According to r²SCAN, F(i)–Va(Ge) in diamond-cubic germanium (net spin 1 μB at charge 0 and 2 μB at charge -1) (remark: the spin is unsure; other motions may carry the capture; depends on the cell's size; such barriers missed their lab check, and real ones can be far lower) has a Marcus barrier for hole capture in charge state -1 of 0.09 eV.
According to transition-state theory on optB88-vdW//r2SCAN+rVV10, bis(ethylcyclopentadienyl)ruthenium adsorbed on a full inhibitor layer of diethyl sulfide (bound by Et2S → C4H9S* + ½ H2; 2.7 per nm²) on bare Cu(111) (1.48 nm² cell, gas at 10 Pa) (remark: not checked against measurements; with estimated vibrations) has a log10(θ) at adsorption-desorption equilibrium for the intact molecule, 250 °C, reactions ignored of -6.9.
According to HSE06 ΔSCF on r2SCAN+rVV10 geometries, an O atom (bonded to C, and to Ga of the surface) of intact adsorbed CO2 on OH-terminated amorphous InGaZnO4 (6.9 OH nm⁻²) (coverage 0.86 per nm²) (remark: its lab check passed, but had no case like this; one small patch, and a learned potential made the glass; the surface is metastable, as it has a lower form; at best metastable, as a reacted form is lower; a bond of the surface opens) has an O 1s core-level binding energy (CLBE, from the surface's pre-adsorption vacuum level, aligned to one measured peak) of 536.77 eV and an O 1s binding energy shift relative to the substrate peak of 2.23 eV.
At the ωB97M-V/SMD//B3LYP-D4 with no outer waters level, [Cu(C2H3O2)(OH)]- (solvent: water) (linear, singlet, ligand bound by 1 carboxyl O; ligand, in any protonation state: acetate) shows an E_HOMO of -8.567 eV, a LUMO energy (may be a diffuse state) of 0.891 eV, a continuum solvation free energy ΔG_solv of -261.9 kJ/mol and a dipole moment in the center-of-mass frame of 5.10 D.
According to r²SCAN, a freestanding 0.6-nm-diameter nanowire oriented along the [111] direction of cubic molybdenum (Mo) (space group Im-3m) (5 atoms per repeat, 300 K, current along the wire) (remark: not checked against measurements; another spin state competes) has a conductance in the ballistic limit of 6.00 G₀, a ballistic conductance per unit cross-sectional area of 1.62 ×10¹⁵ S/m², a ballistic conductance per area normalized to the bulk value of 1.34 and a σ/σ_bulk (same constant τ) of 1.01.
According to r2SCAN molecular dynamics, the recoil ejection of Cl from the surface of Cl-substituted Si(100)-(2×1):OH,H (2.5 Cl/nm² replacing OH, originally one OH and one H per dimer with every OH on the same side of the row) (kick along the outward normal to the Cl atom, which has 1 Cl-Si bond to the surface and lies 0.16 Å below the highest atom, 1.18 nm² cell at 0 K, one trajectory after a recoil of 5.048 eV) has a backward pull on the Cl atom 10.3 fs into the trajectory of 2.61 eV/Å, a backward pull on the Cl atom 22.3 fs into the trajectory of 2.31 eV/Å, a backward pull on the Cl atom 35.8 fs into the trajectory of 1.84 eV/Å, a backward pull on the Cl atom 55.3 fs into the trajectory of 1.07 eV/Å and a backward pull on the Cl atom 77.8 fs into the trajectory of 0.43 eV/Å.
At the GGA-PBEsol level, non-polar orthorhombic (Pbcn) HfO2 with Al on 12.5% of the cation sites and compensating vacancies on 3.12% of the O sites, with the dopants filling adjacent cation planes in turn, normal to the polar phase's a axis (stress-free, Hf28Al4O62 cell) (remark: not checked against measurements) shows a pseudocubic lattice parameter, shortest axis of 4.883 Å, a pseudocubic lattice parameter b_pc, with a_pc ≤ b_pc ≤ c_pc of 5.147 Å and a longest edge of the pseudocubic cell of 5.601 Å.
At the HSE06 ΔSCF on r2SCAN+rVV10 geometries level, an O atom (in Cl2HHfO; bonded to H and Hf; accepting an H bond from O) of the adsorbed product of the step O-HfCl3* + H2O → O-HfCl2(OH)* + HCl (earlier: HfCl4 binds at O-H and loses Cl as HCl) on amorphous Ta2O5 with 4.7 OH per nm² (coverage 0.79 per nm²) (remark: its lab check passed, but had no case like this; one small patch, and a learned potential made the glass; the surface is metastable, as it has a lower form; the product may have lower forms) shows an O 1s core-level binding energy (CLBE, from the surface's pre-adsorption vacuum level, aligned to one measured peak) of 536.15 eV and an O 1s binding energy shift relative to the substrate peak of 0.83 eV.
In the lab, ZnCu2Zr (Fm-3m) shows a = 6.18 Å (diffraction). According to RPBE, cubic ZnCu2Zr (space group Fm-3m) has an a of 6.282 Å.
According to transition-state theory with Eckart tunneling on PBE0-D3(BJ)//ωB97X-D3(BJ), the gas-phase abstraction Ru(chd)(CO)3 + NH2 → Ru(cyclo[CH2CHCHCHCHCH])(CO)3 + NH3 (chd: 1,3-cyclohexadiene) (remark: not checked against measurements) has a log10 of the high-pressure-limit rate constant (cm³ molecule⁻¹ s⁻¹) at 100 °C of -13.3, a log10 of the high-pressure-limit rate constant (cm³ molecule⁻¹ s⁻¹) at 200 °C of -13.2, a log10 of the high-pressure-limit rate constant (cm³ molecule⁻¹ s⁻¹) at 300 °C of -13.1 and a log10 of the high-pressure-limit rate constant (cm³ molecule⁻¹ s⁻¹) at 400 °C of -13.1.
According to r2SCAN on r2SCAN+rVV10 geometries, a C atom (in C11H22HfN3; bonded to 3 H and N; one of 6 alike) of reacted HfCp(NMe2)3 (split into C11H22HfN3 (on Al and Ru) and H (on Ru)) on bare RuAl(110) (coverage 1.00 per nm²) (remark: other products may be lower) has a net Bader charge of the carbon atom in the ground state of 0.32 e, a Bader charge of C with the core hole (hole charge included) of -0.80 e, a ΔN_Bader of the adsorbate (core-hole state minus ground state, overestimates charge transfer) of 0.55 and a max–min spread in initial-state C 1s chemical shifts among like atoms of 0.26 eV.
At the r2SCAN on r2SCAN+rVV10 geometries level, one HCl molecule in organosilicate glass (SiCOH) with CH3/Si = 1 (Si22C22O33H66 model) (at one cell's lowest site, centred 2.69 Å from the nearest atom of the undisturbed glass, closest contact H to O 1.84 Å) (remark: not checked against measurements; the glass is a bond-switching model) shows an E_sol (vs. free gas, < 0 if bound) of -0.25 eV.
According to r²SCAN, an Ar(i) center in wurtzite gallium nitride (remark: the spin is unsure; a lower state may be missing) has a no. of unpaired electrons for defect charge +2 of 0.0, a no. of unpaired electrons for defect charge +1 of 1, a no. of unpaired electrons for defect charge 0 of 0.0 and an Ar site-projected magnetic moment inside the PAW augmentation sphere, defect charge +1 of 0.11 μ_B.
At the ωB97M-V/SMD//B3LYP-D4 level, the second intermediate in the aqueous cleavage of the Si-Si bond of SiH2-SiH2 in the ring SiH2(SiH2)4 (a cluster model of amorphous silicon) by F⁻ (3 further explicit waters, etchant at 1 mol/L, associative path; at this point: with the bond broken and a new group on the center) shows a central Si atomic charge (IAO) of 0.89 e, an IAO charge on the leaving Si of -0.35 e and a Si-F Wiberg bond order (new bond) of 0.54.
At the a mean-field microkinetic model on RPBE//rev-vdW-DF2 (worse than guessing on published processes) level, thermal ALD Ru on Ru(0001), pulse sequence Ru3(CO)12 → O2 → H2 (doses: 10 Pa for 2 s then 100 Pa for 10 s then 100 Pa for 10 s, with 5 s purges) (remark: this model missed its lab check; the model has no sink for the precursor's carbon, so any that stays limits growth; unlimited, CVD-like growth from an endless supply of gas) shows a net GPC (Ru, 100 °C) of 1200 atoms/nm², a net GPC (Ru, 200 °C) of 140000 atoms/nm², a net GPC (Ru, 300 °C) of 150000 atoms/nm² and a net GPC (Ru, 400 °C) of 140000 atoms/nm².
At the PBEsol (partly with r2SCAN force constants) + T-matrix and Boltzmann transport level, an As(i) center in cubic boron phosphide (charge -1, no free-carrier scattering, 1e20 defects/cm³) (remark: the same calculation in r2SCAN missed its lab check on dopants that give free carriers; from a small supercell, whose images affect the defect strongly) shows a lattice thermal conductivity κ_L at room temperature with the defect modeled as a massless force-constant perturbation of 188 W m⁻¹ K⁻¹.